IrO2 (iridium oxide) [P42/mnm]
functional: DFT-PBEsol
density of states within about 0.2 eV of the Fermi level: 0.477 states/eV per atom
shear modulus (Hill average): 102.6 GPa
Young's modulus (Hill average): 276.4 GPa
elastic constant C11: 332.5 GPa
elastic constant C12: 281.8 GPa
elastic constant C13: 220.4 GPa

B1 CsH
functional: DFT-PBEsol
shear modulus (Hill average): 7.54 GPa
Young's modulus (Hill average): 18.16 GPa
elastic constant C11: 26.53 GPa
elastic constant C12: 2.11 GPa
elastic constant C44: 5.40 GPa

hcp Cd, biaxially strained by -1.5% in the (10-10) plane
functional: DFT-PBE
volume: 21.5 Å³ per atom
experimental value: unstrained Cd (P63/mmc): volume 21.59 Å³/atom (diffraction)

SnS (tin sulfide) [P42/mmc]
functional: SCAN
volume: 26.3 Å³ per atom
experimental value: SnS (Pnma): volume 24.54 Å³/atom (diffraction)